α-TeI (P-1): theory against experiment

Volume
- calculated, PBE+D3(BJ): 37.53 Å³/atom
- calculated, r2SCAN+D4: 39.94 Å³/atom
- calculated, MACE-MPA-0+D3(BJ) (machine-learned potential): 37.88 Å³/atom
- calculated, r2SCAN+rVV10: 39.02 Å³/atom
- experiment: 38.41 Å³/atom (diffraction)
- experiment: 38.50 Å³/atom (diffraction)

Density
- calculated, r2SCAN+rVV10: 5.42 g/cm³
- calculated, PBE+D3(BJ): 5.63 g/cm³
- calculated, r2SCAN+D4: 5.29 g/cm³
- experiment: 5.49 g/cm³ (α, single crystal, X-ray density, X-ray diffraction)
- experiment: 5.41 g/cm³ (α, single crystal, observed density, direct density measurement)

Electronic dielectric constant
- calculated, r2SCAN+rVV10 shifted to the HSE06 gap: 10.3
- experiment: 12 (α)

Formation energy
- calculated, r2SCAN+rVV10: -0.082 eV/atom
- calculated, r2SCAN+D4: -0.083 eV/atom
- experiment: -7.95 kJ/mol, or -0.0412 eV/atom (formation enthalpy, α, 298.15 K, vapour pressure)
- experiment: -7.91 kJ/mol, or -0.041 eV/atom (formation enthalpy, α, 298.15 K, e.m.f.)

Band gap
- calculated, DFT-LDA: 0.31 eV
- calculated, HSE06 hybrid DFT: 1.43 eV
- calculated, GLLB-SC: 1.24 eV
- calculated, PBE+D3(BJ): 0.54 eV
- calculated, PBE0@PBE: 1.83 eV
- calculated, r2SCAN+D4: 1.00 eV
- calculated, r2SCAN+rVV10: 0.94 eV
- experiment: 1.32 eV (optical gap, α, optical)